First-principles data

| Formula | Symmetry | System | Theory | Remark | Result | expt. |
|---|---|---|---|---|---|---|
| ordered PbS0.75Se0.25 | R-3m, No. 166 | (11-20)-oriented surface, t_film = 10.7 Å | DFT (r2SCAN) | doubtful: it includes the strain energy of another functional's geometry | surface energy 0.51 J/m² | - |
| Ba3BPO3 | P63/mmc | Ge substituting for P, 1 in 6 | DFT-PBEsol | - | theoretical widest gap near the Fermi level 0.926 eV; theoretical gap between filled and empty levels 0.000 eV | - |
| ordered Si1.5Ge0.5C | I-4m2, No. 119 | (100)-oriented surface, t_film = 9.7 Å | DFT (r2SCAN) | doubtful | work function 4.47 eV | - |
| Mn2P2As3BrCl2 | Cm | - | DFT-PBE | doubtful: it includes the strain energy of another functional's geometry | energy of formation -0.25 eV per atom | - |
| CaPbHfTiO6 | I-4 | - | SevenNet-l3i5+D3(BJ) (machine-learned potential) | - | volume 12.5 Å³ per atom | - |
| Zn5Ta4 | I4/mmm, No. 139 | neutral Va(Ta), calculated in a cell of 27 atoms | WC | - | density of states within about 0.4 eV of the Fermi level 0.531 states/eV per atom | - |
| zinc-blende SiGe | F-43m | - | DFT (r2SCAN) | - | longitudinal speed of sound in a polycrystal 6.593 km/s; transverse speed of sound in a polycrystal 4.049 km/s; elastic Debye temperature 480.0 K | - |
| YLuSi2O7 | C2 | neutral O interstitial, 33-atom cell, from the pure elements | DFT-PBEsol | - | defect formation energy 1.42 eV | - |
| Zr3SiO8 | P-43m, No. 215 | - | HSE06@PBE | - | theoretical widest gap near the Fermi level 5.912 eV; theoretical gap between filled and empty levels 5.912 eV | - |
| ordered Sn0.5Si0.5O2 | Cmmm, No. 65 | Ga(Si), 25% Ga-doped | DFT-PBE | - | lattice constant a 6.417 Å; lattice constant b 6.540 Å; lattice constant c 3.019 Å; mean distance from the doped site to its 6 nearest neighbours 2.017 Å; change in volume per atom 3.530 % | - |
| B1 scandium(III) nitride | - | - | DFT-PBE | - | volume 11.5 Å³ per atom | volume = 11.39 Å³/atom (diffraction) |
| Ti3CN2 | P-3m1, No. 164 | neutral N(i), calculated in a cell of 24 atoms | DFT-PBE | - | largest shift of a host atom 0.166 Å | - |
| AlGaIn4N6 | P3m1, No. 156 | neutral Va(In) (site 3 of 4), calculated in a cell of 36 atoms | WC | doubtful: the moment doesn't fit the electron count, so bands are partly filled on this k-mesh | net spin moment of the cell 2.794 μB; largest spin moment on one atom 0.247 μB | - |
| monoclinic Cr3Te4 | - | (001)-oriented surface, t_film = 18.4 Å | DFT (r2SCAN) | - | work function 4.98 eV | Cr3Te4 (C2/m): work function = 5.49 eV (film, 7 nm, synchrotron photoemission) |
| WSSe | P-6m2, No. 187 | neutral Va(Se), supercell size: 24 atoms, reference: pure elements | PET-MAD-S 1.6+D3(BJ) (machine-learned potential) | - | defect formation energy 3.17 eV | - |
| Zr3Se2S4 | P-1, No. 2 | isolated sheet, thickness of 2 layers | HSE06@PBE | - | theoretical band gap 1.83 eV | - |